Simulation summary

HSE predicts that CaPtO3 [Cmcm] has a calculated least direct gap of 3.24 eV and a calculated band gap with spin-orbit coupling of 3.16 eV.

r2SCAN+U predicts that CuGa3V4O16 [P2/m] has a formation energy of -2.09 eV/atom.

r2SCAN+rVV10, averaged at 300 K predicts that GaAlO3 [Pna2_1] has a mean hole mass of 12.03 mₑ.

HSE predicts that Ba3Y4O9 [R32] has a calculated least direct gap of 4.79 eV and a calculated band gap with spin-orbit coupling of 4.79 eV. As measured, Ba3Y4O9 (R3) has a band gap of 5.59 eV (powder, diffuse reflectance).

GGA-PBEsol gives Ti2W2AlC3 [P6_3/mmc] a bulk modulus of 254 GPa.

r²SCAN gives Cu3Sc2GaO6 [P6_322] a net magnetic moment of 0.00 μB/atom.

r²SCAN predicts that InGa3O6 [P-1] has a calculated band gap of 2.64 eV. In the lab, (In0.25Ga0.75)2O3 (alloy) shows a band gap of 4.55 eV (film).

the study of doping limits (r2SCAN, against HSE06's band edges) gives LiAu2TaO4 [C2/c] a p-type doping limit above the valence-band top of -1.20 eV and a n-type doping limit below the conduction-band bottom of 1.72 eV.

r2SCANh predicts that In7Ga8SbP16 [I-42m] has a formation energy of -0.36 eV/atom.

r²SCAN gives a neutral Cu vacancy in Cu2WTe2Se2 [Fmm2] (Cu-rich) a formation energy of 1.02 eV.

r2SCAN+rVV10 predicts that SbPS4 [P-1] has a density of 3.03 g/cm³, an energy above competing phases of -63 meV/atom and a cohesive energy of 3.43 eV/atom.

r²SCAN predicts that the Va_N (q = 0) defect in Li3MgScZrN4 [Cm] has a change of the net moment by a vacancy of 0.00 μB.

r²SCAN predicts that ScTiNiSi2(012) [Pmmn] (NSP calculation) has a work function of 4.02 eV.

r2SCAN+rVV10 gives AcAsS [P2_1/m] a volume of 26.0 Å³/atom.

r2SCAN+rVV10 gives Na2(BH4)Cl [P4/nbm] a shear modulus of 16 GPa and a Young's modulus of 40 GPa.

r²SCAN gives K2Au3Si4O8 [P6/mmm] a density of 4.89 g/cm³, an energy above competing phases of 86 meV/atom, a cohesive energy of 5.33 eV/atom and a states at Fermi level of 0.11 per eV per atom.